First-principles data

* Cu6SnMoS8 in F-43m: HSE06 hybrid DFT complexity factor of the holes in HSE06 2.6, hole mass in HSE06, in the lightest direction 1.17 mₑ, hole mass in HSE06, in the heaviest direction 1.17 mₑ, least vertical distance from the holes' band to the next, near its edge, in HSE06 0.01 eV, assured complexity factor of the holes in HSE06 2.6, assured density-of-states mass of the holes in HSE06 2.21 mₑ
* AgCu2PSe4 in I-42m: r2SCAN meta-GGA shear modulus 20 GPa, Young's modulus 54 GPa
* Tl4As2S5 in Cm: r²SCAN with independent particles and HSE06's gap, where absorption reaches 1 per μm (remark: by direct transitions alone, 0.43 eV above the indirect gap) photon energy at which absorption reaches 1 per μm 1.84 eV
* SrMnSb2 in P4/nmm: r2SCAN meta-GGA largest atomic moment 4.16 μB, magnetisation 0.00 T, size of the spin polarisation at Fermi level 0.00 %, lead of parallel spins over the best other order -313 meV per magnetic atom [observed: SrMnSb2 (orthorhombic Pnma): ordered moment 4 μB (single crystal, for Mn, 80 K, single-crystal neutron diffraction)]
* VMnB3 in Cmcm: r²SCAN, from the optical spectrum plasma energy of the free electrons 3.57 eV
* ordered CdSiAs0.5P1.5(11-1) slab in C2: r2SCAN meta-GGA surface energy 0.76 J/m2
* FeCo4Al3 in Im-3m: G₀W₀@PBEsol lifetime of electrons at 2 eV by G0W0 from PBEsol 3.9 fs, inelastic mean free path of electrons at 2 eV by G0W0 from PBEsol 2.7 nm, inelastic mean free path of electrons at 5 eV by G0W0 from PBEsol 1.3 nm, lifetime of holes at 2 eV by G0W0 from PBEsol 3.4 fs, inelastic mean free path of holes at 2 eV by G0W0 from PBEsol 0.4 nm, ratio of majority to minority electrons' paths at 2 eV by G0W0 from PBEsol 3.5
* Tl2GeS3 in P-1: r²SCAN+rVV10 magnetic moment 0.00 μB/atom
* HfNi2Si3 in I4/mmm: r2SCAN meta-GGA volume 15.2 Å³/atom
* Mg3MnTe4 in P-4m2: r²SCANh formation energy -1.01 eV/atom
* MgCoZn(010) slab in Imma: r2SCAN meta-GGA work function 4.26 eV
* ordered Sr0.8Ca0.2O in R-3m: a learned potential, harmonic, on a structure that the potential relaxed and DFT didn't lowest optical phonon at Γ (negative if imaginary) by a learned potential 73 cm⁻¹, highest phonon at Γ without the LO shift by a learned potential 497 cm⁻¹, lowest phonon among the waves that double the cell (negative if imaginary) by a learned potential 40 cm⁻¹, most imaginary phonon (negative, or 0 if there is none) by a learned potential 0 cm⁻¹, top of the phonon spectrum by a learned potential 536 cm⁻¹, mean phonon frequency by a learned potential 241 cm⁻¹
* Li3Co3Ge6O16 in P21: r²SCAN+U theoretical least direct gap 0.89 eV
* Mn3SnH in Pm-3m: r2SCAN meta-GGA largest atomic moment 3.18 μB, magnetisation 0.00 T, size of the spin polarisation at Fermi level 0.00 %, lead of parallel spins over the best other order -91 meV per magnetic atom
* Cu6Zn2Ge in Cmcm: r2SCAN meta-GGA shear modulus 39 GPa, Young's modulus 107 GPa
* ScTiB4 in P6/mmm: r2SCAN meta-GGA theoretical band gap 0.00 eV
* Al2SnTe in I-42d: Boltzmann equation in r²SCAN+rVV10 share of the lattice thermal conductivity that is tunnelling between modes at 300 K by the Boltzmann equation in r2SCAN 0.83 %, ratio of the best direction's lattice thermal conductivity to the worst's at 300 K by the Boltzmann equation in r2SCAN 1.16, lattice thermal conductivity in its worst direction at 300 K by the Boltzmann equation in r2SCAN 16.60 W/(m K), mean width of the phonons, as a share of their frequency, at 300 K by the Boltzmann equation in r2SCAN 0.70 %, mean lattice thermal conductivity at 300 K by the Boltzmann equation in r2SCAN 18.36 W/(m K)
* ZnAl2Te4 in I-4: DD-r²SCANH with spin-orbit coupling theoretical band gap 2.46 eV
* Dy2GeCl2 in R-3m: HSE06+D3 density 6.20 g/cm³, energy above competing phases 15 meV/atom
* ScTi2Pb in Cmcm: r2SCAN meta-GGA bulk modulus 83 GPa
* face-centered cubic Pb: r²SCAN+rVV10 shear modulus 11 GPa, Young's modulus 32 GPa [observed: shear modulus 5.5 GPa (typical value), Young's modulus 16 GPa (fcc, 298 K)]
* Mn3O5(OH) in Pnma: harmonic phonons (r²SCAN, with PBEsol+U's Born charges) lowest optical phonon at Γ (negative if imaginary) by r2SCAN 63 cm⁻¹, highest phonon at Γ without the LO shift by r2SCAN 3592 cm⁻¹, lowest phonon among the waves that double the cell (negative if imaginary) by r2SCAN 54 cm⁻¹, most imaginary phonon (negative, or 0 if there is none) by r2SCAN 0 cm⁻¹, top of the phonon spectrum by r2SCAN 3614 cm⁻¹, mean phonon frequency by r2SCAN 541 cm⁻¹
* CuHg2BS4 in I-4: time-dependent r²SCAN main peak of electron energy loss by TDDFT 19.9 eV
* InAlO3 in P63/mmc, temperature: 300, mass of: Al, mass: 114.8: Boltzmann equation in r²SCAN, with Al's mass set to 114.8 share of the lattice thermal conductivity that is tunnelling between modes at 300 K by the Boltzmann equation in r2SCAN, with one element's mass changed 1.00 %, share of the heat-carrying phonons' scattering that is by four-phonon collisions at 300 K by the Boltzmann equation in r2SCAN, with one element's mass changed 3.0 %, free path beyond which half of the heat is carried at 300 K by the Boltzmann equation in r2SCAN, with one element's mass changed 114.3 nm, lattice thermal conductivity along a at 300 K by the Boltzmann equation in r2SCAN, with one element's mass changed 32.16 W/(m K), lattice thermal conductivity along b at 300 K by the Boltzmann equation in r2SCAN, with one element's mass changed 32.16 W/(m K), lattice thermal conductivity along c at 300 K by the Boltzmann equation in r2SCAN, with one element's mass changed 30.25 W/(m K)
* Na3Cd11 in Immm: r²SCAN+rVV10 density 6.44 g/cm³, energy above competing phases 45 meV/atom, cohesive energy 1.34 eV/atom, states at Fermi level 0.34 per eV per atom
* Zr2ZnAl3 in P63/mmc: r²SCAN+rVV10 ratio of the second-greatest to the greatest of the three principal plasma energies 0.75, share of sunlight that a flat surface absorbs 44 %, transmittance of daylight through a film 10 nm thick 20 %, plasmonic quality −ε1/ε2 at 1550 nm 0.00, reflectance at 1550 nm 63 %, contrast of the reflectance between polarisations at 1550 nm 0 points
* CuMg3O4 in I4/mcm: r2SCAN meta-GGA density 4.46 g/cm³, energy above competing phases 21 meV/atom, cohesive energy 4.95 eV/atom
* ZnIn2SnP4 in I-42m: r2SCAN meta-GGA (remark: without LO-TO splitting) highest zone-center phonon 354 cm-1
* Ag2GeSeS2 in Cc: r2SCAN meta-GGA volume 23.1 Å³/atom
* sulvanite-type Cu3NbTe4, temperature: 600, bands: hse06, carriers: holes, doping: 19: AMSET without the carriers' screening of phonons (r²SCAN's bands fitted to HSE06's, with spin-orbit coupling) mobility of holes at 600 K by AMSET 163 cm²/(V s), mobility of holes at 600 K by AMSET along the second-best axis 163 cm²/(V s), share of polar phonons in the pure crystal's scattering of holes at 600 K 85 %, rate at which polar phonons scatter holes in the pure crystal at 600 K 17.1 per ps, mobility with 10¹⁹ holes per cm³ at 600 K by AMSET 83 cm²/(V s), conductivity with 10¹⁹ holes per cm³ at 600 K by AMSET 134 S/cm
* ScCu2 in I4/mmm: r2SCAN meta-GGA density 6.42 g/cm³, energy above competing phases -6 meV/atom, cohesive energy 4.18 eV/atom, states at Fermi level 0.36 per eV per atom
* BaSnGe3O9 in P-6c2, gap: HSE06, wavelength: 589, thickness: 500: an independent-particle absorption spectrum (r²SCAN, shifted to HSE06's gap) theoretical height of the onset of absorption above the band gap 0.73 eV, refractive index at 589 nm 1.72, birefringence at 589 nm 0.003